{"compound": "Li3Cu2SbO6", "space_group": "C2/c", "method": "DFT-r2SCAN", "energy of formation [eV/atom]": -1.57}
{"compound": "LaIO4", "space_group": "Pc", "method": "r2SCAN+D4", "static permittivity": 14.6}
{"compound": "K2Li2(SeO3)(SeO4)", "space_group": "Pc", "method": "DFT-r2SCAN", "energy of formation [eV/atom]": -1.58}
{"compound": "KICl2", "space_group": "R-3m", "method": "DFT-HSE06", "calculated least direct gap [eV]": 3.53}
{"compound": "In2AsSeI", "space_group": "Pmn21", "method": "r2SCAN+rVV10", "mean electron mass [m_e]": 0.15}
{"compound": "Hg3Ta2O2F8", "space_group": "P21/c", "method": "DFT-HSE06", "calculated least direct gap [eV]": 2.84}
{"compound": "PaCl5", "space_group": "C2/m", "system": "without spin polarization", "method": "DFT-r2SCAN", "volume [Å³/atom]": 33.0, "measured": "PaCl5 (C2/c): volume = 30.38 Å³/atom (diffraction)"}
{"compound": "Li5TiN3", "space_group": "I-4m2", "method": "DFT-r2SCAN", "energy of formation [eV/atom]": -0.81}